When C24H30Cl2N2O6 [P-1] is calculated with r²SCAN, the r2SCAN band gap before spin-orbit correction is 3.92 eV.
When the barium lutetium oxide BaLu2O4 [Pnma] is calculated with r²SCAN, the r2SCAN band gap before spin-orbit correction is 3.54 eV.
When La4N2Se2S [C2/m] is calculated with r²SCAN, the r2SCAN band gap before spin-orbit correction is 1.19 eV.
We ran r²SCAN on Ba4As2Te [I41/amd] and found that its r2SCAN band gap before spin-orbit correction is 1.02 eV.
When Rb2Pb2Te2Se [C2/m] is calculated with r²SCAN, the r2SCAN band gap before spin-orbit correction is 1.18 eV.
When the magnesium zinc tungsten nitride MgZn2WN4 [I-42m] is calculated with r²SCAN, the r2SCAN band gap before spin-orbit correction is 2.67 eV.
We ran r²SCAN on ordered Ga1.5Al0.5O3 [P-1] and found that its r2SCAN band gap before spin-orbit correction is 3.48 eV. Experiment gives Ga1.5Al0.5O3 (alloy, monoclinic beta, C2/m) a band gap of 5.15 eV (film, XPS energy loss onset).
We ran r²SCAN on defect chalcopyrite Al2ZnTe4 and found that its r2SCAN band gap before spin-orbit correction is 2.08 eV.
We ran r²SCAN on C28H18N6O10Zn2 [P-1] and found that its r2SCAN band gap before spin-orbit correction is 2.50 eV.
We ran r²SCAN on C9H12O3 [P-1] and found that its r2SCAN band gap before spin-orbit correction is 3.86 eV.
When the rubidium silver scandium chloride RbAgScCl5 [C2/c] is calculated with r²SCAN, the r2SCAN band gap before spin-orbit correction is 2.94 eV.
We ran r²SCAN on the tin oxide SnO2 [Pnma] and found that its r2SCAN band gap before spin-orbit correction is 2.17 eV. As measured, SnO2 (rutile, P42/mnm) has a band gap of 3.8 eV (powder, UV-vis-NIR diffuse reflectance).
We ran r²SCAN on ordered CuGa0.5Al0.5S2 [I-42m] and found that its r2SCAN band gap before spin-orbit correction is 1.31 eV.
We ran r²SCAN on the lanthanum scandium telluride La3ScTe6 [Pnnm] and found that its r2SCAN band gap before spin-orbit correction is 0.13 eV.
We ran r²SCAN on the calcium titanium fluoride CaTiF6 [C2/m] and found that its r2SCAN band gap before spin-orbit correction is 5.40 eV.
When C12H7N3OS [Cc] is calculated with r²SCAN, the r2SCAN band gap before spin-orbit correction is 3.13 eV.
We ran r²SCAN on NaAgN2O6 [C2/c] and found that its r2SCAN band gap before spin-orbit correction is 2.59 eV.
When the rubidium potassium silver arsenide RbKAgAs [Ama2] is calculated with r²SCAN, the r2SCAN band gap before spin-orbit correction is 1.53 eV.
When the magnesium zirconium selenide MgZrSe2 [P63/mmc] is calculated with r²SCAN, the r2SCAN band gap before spin-orbit correction is 0.51 eV.
When Pb3Sb8S15 [C2/c] is calculated with r²SCAN, the r2SCAN band gap before spin-orbit correction is 1.79 eV. In experiments on Pb3Sb8S15 (C2/c), the band gap is 1.6 eV (fülöppite).
We ran r²SCAN on the bismuth scandium oxide Bi3ScO6 [R-3] and found that its r2SCAN band gap before spin-orbit correction is 2.80 eV.
We ran r²SCAN on Ca2BaSbP [P4mm] and found that its r2SCAN band gap before spin-orbit correction is 1.90 eV.
We ran r²SCAN on the sodium aluminum molybdenum oxide NaAlMo2O8 [C2/c] and found that its r2SCAN band gap before spin-orbit correction is 4.24 eV. Experiment gives it an optical gap of 4.5 eV (monoclinic, ceramic, diffuse reflectance).
When C5H6AgN3O2 [Fdd2] is calculated with r²SCAN, the r2SCAN band gap before spin-orbit correction is 1.81 eV.
When C10H21NO7 [P21] is calculated with r²SCAN, the r2SCAN band gap before spin-orbit correction is 5.25 eV.
When Sr3Te2S [P-3m1] is calculated with r²SCAN, the r2SCAN band gap before spin-orbit correction is 2.04 eV.
We ran r²SCAN on PbYCuSe2S [Cmcm] and found that its r2SCAN band gap before spin-orbit correction is 1.80 eV.
When C16H30CrO4P2 [P-1] is calculated with r²SCAN, the r2SCAN band gap before spin-orbit correction is 3.52 eV.
We ran r²SCAN on the beryllium indium fluoride BeInF3 [Pnma] and found that its r2SCAN band gap before spin-orbit correction is 2.62 eV.
When CdAgTeBr [R3m] is calculated with r²SCAN, the r2SCAN band gap before spin-orbit correction is 1.23 eV.
We ran r²SCAN on CdRbAsO4 [P21/m] and found that its r2SCAN band gap before spin-orbit correction is 3.25 eV.
We ran r²SCAN on the barium lead cerium oxide Ba2PbCeO6 [R-3] and found that its r2SCAN band gap before spin-orbit correction is 2.50 eV.